Calculated properties

tetragonal CaMgS2 (space group P4/mmm) by WC → electron band mass 0.34 m_e
Au2AgGa (space group R-3m) by BEEF-vdW → atomic volume 18.5 Å^3/atom
zinc-blende HgSe (space group F-43m), biaxially strained by -1% in the (110) plane by DFT-HSE06 → atomic volume 29.3 Å^3/atom; vs experiment: unstrained HgSe (F-43m): volume 28.07 Å³/atom (diffraction)
L12 Pd3Sn (space group Pm-3m) by DFT-PBEsol → G_Hill 67.19 GPa, isotropic Young's modulus in the Voigt–Reuss–Hill (VRH) scheme 179.2 GPa, c11 245.6 GPa, c12 146.0 GPa, c44 82.12 GPa, Poisson's ratio νH in the Hill approximation 0.333
rhombohedral B2BaHfO6 (space group R-3) by DFT-HSE06 (remark: without LO-TO splitting) → highest optical phonon frequency at Γ 1277 cm-1
tetragonal AlIn2PSb2 (space group I-4m2) by DFT-PBEsol (remark: without LO-TO splitting) → highest optical phonon frequency at Γ 326 cm-1
YFe2GeSi (space group I4mm) by DFT-r2SCAN (remark: doubtful: it relaxed to a cell whose proportions differ from the given one's by over 8%) → magnetic moment per atom 1.02 μ_B/atom
MgZnSi2N4 (space group I-4) by GW (G0W0 from HSE06) → calculated band-gap energy 4.97 eV